Calculated properties

With GGA-PBE, we obtain for a Mn substitutional on W (MnW) (site 1 of 3) in monoclinic Mo<sub>5</sub>W<sub>3</sub>N<sub>8</sub> (Cm, no. 8) (1 of 6 replaced) (remark: doubtful) a density of states within about 0.4 eV of the Fermi level of 0.420 states/eV per atom.
Calculations on Al2FeCo3 (P-3m1) with MACE-MPA-0 (machine-learned potential) yield a bulk modulus of 192 GPa.
With GGA-PBEsol, we obtain for the (100) surface of HfNiSi2 (Pmn21) (5.8 Å film) (remark: doubtful: it includes the strain energy of another functional's geometry) a surface energy of 1.77 J/m².
With r2SCAN meta-GGA, we obtain for Sn substituting for Ge in WGeSi (I4mm) (1 in 9) a substitution energy of 1.22 eV.
Calculations on a sheet of Cr<sub>2</sub>I<sub>5</sub>Br with GGA-PBEsol yield a largest spin moment on one atom of 2.794 μB.
Calculations on monoclinic VTiGe<sub>2</sub>Si<sub>2</sub>(1 0 0) surface (C2, no. 5) (d<sub>slab</sub> = 6.3 Å) with revPBE yield a density of states within about 0.2 eV of the Fermi level of 0.679 states/eV per atom.
Calculations on a neutral Hf vacancy (next to 3 C and 3 N) in Hf4Zr2C3N3 (Cm) (24-atom cell) with DFT-LDA yield a density of states within about 0.4 eV of the Fermi level of 0.164 states/eV per atom.
With HSE06@PBE, we obtain for a (1 0 0) slab of orthorhombic Cs<sub>2</sub>S<sub>3</sub> (dicesium trisulfide) (Cmc2<sub>1</sub>, no. 36) (d<sub>slab</sub> = 11.4 Å) a theoretical smallest direct gap of 2.501 eV.
With GGA-PBEsol, we obtain for an Al substitutional on Ge (AlGe) in rhombohedral GeSb<sub>2</sub>Te<sub>4</sub> (GST-124) (R-3m, no. 166) (1 of 4 replaced) a density of states within about 0.4 eV of the Fermi level of 0.458 states/eV per atom.
Calculations on an In substitutional on Si (InSi) in 2H-carborundum (P6<sub>3</sub>mc, no. 186) (1 of 18 replaced) with GGA-PBE (remark: doubtful: the moment doesn't fit the electron count, so bands are partly filled on this k-mesh) yield a net spin moment of the cell of 0.791 μB and a largest spin moment on one atom of 0.135 μB.
Calculations on In substituting for Zn (site 1 of 2) in CdZn2O3 (P3m1) (1 in 8) with GGA-PBEsol (remark: doubtful: it includes the strain energy of another functional's geometry) yield a substitution energy of -0.11 eV.
Calculations on the (11-20) surface of In2Ga2AlP5 (R3m) (7.9 Å film) with r2SCAN meta-GGA yield an electron affinity of 4.05 eV.
Calculations on a sheet of monoclinic In<sub>4</sub>Se<sub>3</sub>S (Cm, no. 8) (1 ML) with PBE+D3(BJ) (remark: doubtful) yield an ionization energy of 6.04 eV.
Calculations on rhombohedral NbCuO<sub>3</sub> (R-3c, no. 167) with GGA-PBEsol yield a lattice constant a of 5.153 Å, a lattice constant c of 14.22 Å, a density of 6.231 g/cm³, a mean distance to the nearest neighbour of 1.973 Å and a shortest distance between two atoms of 1.966 Å.
Calculations on a (0 1 0) slab of monoclinic YScO<sub>3</sub> (yttrium orthoscandate) (P2<sub>1</sub>/m, no. 11) (d<sub>slab</sub> = 5.6 Å) with HSE06 hybrid DFT yield a theoretical smallest direct gap of 4.386 eV.
Calculations on neutral O in an interstitial position (O<sub>i</sub>) in hcp elemental thallium (biaxially strained by -1% in the (0001) plane, cell of 36 atoms) with GGA-PBE yield a largest shift of a host atom of 0.082 Å.
With HSE06@PBE, we obtain for a neutral Hf vacancy (VHf) in orthorhombic HfO<sub>2</sub> (hafnium(IV) oxide) (Pbca, no. 61) (24 atoms per supercell) a theoretical widest gap near the Fermi level of 3.602 eV, a theoretical gap between filled and empty levels of 1.502 eV, a net spin moment of the cell of 4 μB and a largest spin moment on one atom of 0.399 μB. As measured, undoped HfO2 (monoclinic, P21/c) has a band gap of 5.54 eV (single crystal, optical measurement quoted from earlier work).
Calculations on monoclinic Zn<sub>4</sub>CdS<sub>4</sub>Se (Cm, no. 8) with DFT-LDA yield a theoretical band gap of 1.22 eV.
With MACE-MPA-0 (machine-learned potential), we obtain for a neutral Pt vacancy (VPt) in rhombohedral Fe<sub>6</sub>CoPt (R-3m, no. 166) (32-atom supercell, referenced to the pure elements) a formation energy of 2.53 eV.
With HSE03, we obtain for rhombohedral Pb<sub>4</sub>S<sub>3</sub>Se(11-20) surface (R-3m, no. 166) (d<sub>slab</sub> = 8.4 Å) an electron affinity of 3.26 eV.
Calculations on ZrTiO4 (P21) with SevenNet-0 (machine-learned potential) yield a volume of 11.1 Å³ per atom.
Calculations on a neutral As antisite on the Zn site (AsZn) (site 1 of 2) in orthorhombic Zn<sub>3</sub>CrAs<sub>2</sub>Cl<sub>2</sub> (Cmm2, no. 35) (32 atoms per supercell) with HSE06 hybrid DFT yield a net spin moment of the cell of 13 μB and a largest spin moment on one atom of 3.301 μB.
Calculations on orthorhombic Sn<sub>4</sub>Pt (Ccce, no. 68) with PET-OMAD-S (machine-learned potential) yield a volume of 23.4 Å³ per atom. Measurements on it find a volume of 23.39 Å³/atom (diffraction).
Calculations on a neutral B interstitial in L12 Ni3Fe (Pm-3m) (32-atom cell) with GGA-PBE yield a density of states within about 0.4 eV of the Fermi level of 0.881 states/eV per atom, a spin polarisation near the Fermi level of -58.84 % and a largest spin moment on one atom of 2.943 μB.